Benchmark for NaAg(NO2)2 (Fdd2)

Density: calculated: DFT-PBEsol 3.312 g/cm³; DFT-r2SCAN 3.37 g/cm³ | experiment: 3.26 g/cm³ (II, 298 K)
Volume: calculated: DFT-r2SCAN 13.72 Å³/atom; DFT-PBEsol 13.97 Å³/atom | experiment: 14.39 Å³/atom (diffraction)